Computed values

Task: estimate the rev-vdW-DF2 result for D024 ZrPd3 (space group P63/mmc).
Answer: mean atomic volume 16 Å³ per atom
In the lab, it shows a volume of 15.74 Å³/atom (diffraction).

Task: estimate the revPBE+D3 result for rock salt CaTe.
Answer: shear modulus (isotropic average) 27.4 GPa, isotropic Young's modulus 67.4 GPa, Poisson's ratio (polycrystalline average) 0.232, elastic constant C11 105 GPa, elastic constant C12 10.3 GPa and elastic constant C13 10.3 GPa

Task: estimate the r²SCAN result for LiAlPO5H (space group P-1) (on the r2SCAN+D4 structure).
Answer: electronic contribution to the dielectric constant 2.64

Task: estimate the revPBE+D3 result for InBr3 (space group C2/m).
Answer: formation energy -0.8 eV/atom
When it is measured, the formation enthalpy is -428.9 kJ/mol (298 K).